Calculated properties

According to r²SCAN, tetragonal Ge2TaTi2Zr (P4mm) has a density ρ of 8.323 g/cm³, an average nearest-neighbour interatomic distance of 2.681 angstrom, an a-axis length of 3.722 angstrom, a length of lattice vector c of 7.391 angstrom and an average distance from the Ti site to its 8 nearest neighbors of 2.653 angstrom. According to MVS, monoclinic Hg3MgS5SeZn2 (Cm) has a me* of 0.18 m₀. At the r²SCAN level, Mg3PBrI2 (Pm) shows a static dielectric constant of 6. At the HSE level, tetragonal Li2MnSe4Sn (I-4) ((001) biaxial strain, ε = -3%) shows an a-axis length of 5.791 angstrom, a length of lattice vector c of 11.96 angstrom, a density ρ of 4.168 g/cm³, an average nearest-neighbour interatomic distance of 2.527 angstrom, a shortest bond length from Mn to its first coordination sphere of 2.550 angstrom and a distance from manganese to the furthest atom in its first coordination sphere of 2.550 angstrom. In the lab, unstrained Li2MnSe4Sn (orthorhombic) shows a density of 4.126 g/cm³ (calculated from X-ray cell). At the r²SCAN level, tetragonal Al5Co2Ru3 (P4/mmm) shows a theoretical energy gap of 0.0 eV. According to r²SCAN, Hg4S2SeTe (I-4) has a density ρ of 7.660 g/cm³, an average nearest-neighbour interatomic distance of 2.622 angstrom, an a-axis length of 6.158 angstrom, a length of lattice vector c of 12.27 angstrom and an average distance from the Hg site to its 4 nearest neighbors of 2.666 angstrom. At the r2SCAN+rVV10+SOC level, trigonal Mo4W5 (P-3m1) (+3% shear, axes [1-100] and [0001]) shows a theoretical energy gap of 0.0 eV. According to GGA-PBEsol, monoclinic B3O6Sb (C2) has a Debye temperature derived from elastic moduli of 446.4 K. According to r²SCAN, monoclinic Al3Ca2InO8 (Pm) has a me* of 0.45 m₀. At the GGA-PBEsol level, Zn5Se4Te (R3m) shows a mean atomic volume of 23 A^3/atom. According to r2SCAN+SOC, tetragonal InMoZn2 (P4/mmm) (remark: doubtful) has a mean carrier speed at the Fermi energy of 5.861 10⁵ m/s. According to GGA-PBEsol, cubic Mg3Te4Zn (P-43m) ((111) biaxial strain, ε = +3%) has a strain-induced change in total energy of 11.87 meV/atom and a direction-averaged in-plane stress σip (positive for tension) of 1.938 GPa. At the GGA-PBEsol level, rhombohedral Cs4Sb2Zn (R-3m) (with the lattice vectors of Fr4ZnSb2) shows a lowest ω_opt(Γ) (< 0 if imaginary) of 21.60 cm⁻¹. At the HSE12 level, delafossite AgAlO2 (R-3m) (at 6 GPa) shows a mean atomic volume of 11 A^3/atom. As measured, AgAlO2 (P63/mmc) at ambient pressure has a volume of 11.09 Å³/atom (diffraction). According to DD-RSH-CAM, tetragonal BiO2SSc (P4mm) has a theoretical minimum direct band gap of 3.756 eV. According to r²SCAN, monoclinic Al4As5P3Sb4 (Cm) has a density ρ of 4.138 g/cm³, an average nearest-neighbour interatomic distance of 2.466 angstrom, an a-axis length of 13.23 angstrom, a length of lattice vector b of 3.946 angstrom, a length of lattice vector c of 17.26 angstrom and a β (conventional cell) of 108.8 °. At the r²SCAN level, monoclinic NaSScTe (Cc) shows a lowest ω_opt(Γ) (< 0 if imaginary) of 51.45 cm⁻¹, an average high-frequency dielectric constant of 6.311 and a zero-frequency electronic refractive index (directional average) of 2.512. At the HSE06+D3(BJ) level, Ga4SeS3 (Cm) shows a lowest ω_opt(Γ) (< 0 if imaginary) of 70.08 cm⁻¹. At the PET-OMat-S (machine-learned potential) level, HfPt (Pmma) shows an enthalpy of formation of -1.0 eV per atom. Measurements on HfPt (Cmcm) find a formation enthalpy of -226 kJ/mol (experimental value quoted from Gachon et al.). At the GGA-PBEsol level, GaAl2P2As (I-4m2) shows a lowest ω_opt(Γ) (< 0 if imaginary) of 92.12 cm⁻¹, an average high-frequency dielectric constant of 9.524 and a zero-frequency electronic refractive index (directional average) of 3.086. At the GGA-PBEsol level, monoclinic Cd5S4Se (Cm) (remark: without LO-TO splitting) shows a highest phonon wavenumber at q = 0 (without LO–TO splitting) of 291 cm⁻¹. At the PET-OMAD-S (machine-learned potential) level, cubic Bi2Mg6N (Fm-3m) (remark: without LO-TO splitting) shows a highest phonon wavenumber at q = 0 (without LO–TO splitting) of 406 cm⁻¹. According to HSE12, monoclinic AgCu3O2 (P2) (with the lattice vectors of InCu3O2) has a theoretical energy gap of 2.0 eV. At the rVV10 level, tetragonal CrSi2 (P4/mmm) (remark: not the ground state) shows a magnetic moment of 0.5 Bohr magnetons per atom.